Simulation summary

cubic perovskite BaIrO3 by vdW-DF3-opt2 => atomic volume 13 Å³/atom; vs measured: volume = 13.79 Å³/atom (diffraction)
L12 TaRh3 (Pm-3m) by PET-OMATPES (a learned potential that was trained on r2SCAN), at its own relaxed structure and not DFT's => formation enthalpy -0.6 eV per atom
L21 Ni2VGa by LAK => total magnetic moment per atom 0.0 μB per atom
h-TbInO3 by optB88-vdW => unit-cell parameter a 6.347 Å, lattice parameter c 12.358 Å; vs measured: a = 6.309, c = 12.307 Å (273 K, diffraction)
Th2Se5 (Pbcn) by LAK => formation enthalpy -1.7 eV per atom
pyrophanite (MnTiO3) (R-3) by PBEsol => atomic volume 10 Å³/atom; vs measured: volume = 10.89 Å³/atom (diffraction)
hexagonal close-packed Lu by RPBE => polycrystalline shear modulus G 28.8 GPa, Young's modulus (isotropic average) 70.7 GPa, isotropic Poisson's ratio 0.226, C11 84.6 GPa, C12 28.0 GPa, C13 19.2 GPa; vs measured: shear modulus = 27.1 GPa, Young's modulus = 68.6 GPa (CRC handbook value), Poisson's ratio = 0.261 (polycrystal, 295 K), C11 = 88.96 GPa (hcp, single crystal, 147.4 K), C12 = 32 GPa (single crystal), C13 = 27.8 GPa (hcp, single crystal, 198 K)
BaLa2ZnO5 (No. 140) by PBEsol => formation enthalpy -2.9 eV per atom
Si2ON2 (Cmc21) by r²SCAN => C33 338 GPa, C44 144 GPa, C66 79.4 GPa
KI (Fm-3m) by r2SCANh => polycrystalline shear modulus G 6.63 GPa, Young's modulus (isotropic average) 16.9 GPa, isotropic Poisson's ratio 0.272, C11 30.2 GPa, C12 3.4 GPa, C13 3.4 GPa; vs measured: shear modulus = 6.01 GPa (rock salt, single crystal, 298 K, Hill average of single-crystal constants, ultrasonic pulse), Young's modulus = 14 GPa, Poisson's ratio = 0.282 (298 K, adiabatic, Hill average of single-crystal elastic constants, ultrasonic), C11 = 26.68 GPa (rock salt, single crystal), C12 = 4.5 GPa (ultrasonic pulse technique)
wulfenite (PbMoO4) (I41/a) by HSE06+D3 (remark: D3 may have made this false) => atomic volume 15 Å³/atom; vs measured: volume = 14.88 Å³/atom (diffraction)
L21 Ni2NbGa by HSEsol => unit-cell parameter a 5.877 Å; vs measured: a = 5.958 Å (Cu2MnAl type)
ilmenite-type MgTiO3 by revPBE+D3 => formation enthalpy -2.9 eV per atom; vs measured: formation enthalpy = -1573 kJ/mol (geikielite, rhombohedral, 298 K)
KGaSnSe4 (No. 23) by B3LYP => unit-cell parameter a 6.593 Å, b-axis lattice constant 8.804 Å, lattice parameter c 8.630 Å
LiN3 (No. 12) by BEEF-vdW => atomic volume 12 Å³/atom
Ni2HfGa (Fm-3m) by PBE0 => unit-cell parameter a 6.039 Å; vs measured: a = 6.045 Å (diffraction)
KYbSiS4 (No. 4) by PBE+D3 => unit-cell parameter a 6.361 Å, b-axis lattice constant 6.428 Å, lattice parameter c 8.526 Å, angle β between lattice vectors a and c 108.45 deg; vs measured: a = 6.316, b = 6.557, c = 8.571 Å (single crystal, 298 K, single-crystal X-ray diffraction, on the paper's own axes)
CoSn-type RhPb by r2SCAN-L => formation enthalpy -0.1 eV per atom; vs measured: formation enthalpy = -33 kJ/mol (high-temperature direct synthesis calorimetry)
orthorhombic PtSi (Pnma) by r2SCAN-L => formation enthalpy -0.6 eV per atom; vs measured: formation enthalpy = -120 kJ/mol (298.15 K)
Zn2P2S6 (No. 12) by HSEsol => theoretical lowest direct bandgap 3.54 eV
defect chalcopyrite HgGa2S4, on the r2SCAN structure by PBEsol-1/2 => theoretical lowest direct bandgap 2.73 eV; vs measured: smallest direct gap = 2.85 eV (single crystal, 300 K, approximate, onset of direct transitions, Schottky barrier photosensitivity spectrum)
Sc2Co (I4/mcm) by PBE0 => m_spin(Sc) 0.01 μ_B, m_spin(Co) 1.58 μ_B
HoMnO3 (No. 185) by r2SCAN+D4 => bulk modulus B 176 GPa
D024 TiPd3 (No. 194) by r2SCAN+D3 => formation enthalpy -0.7 eV per atom; vs measured: formation enthalpy = -260 kJ/mol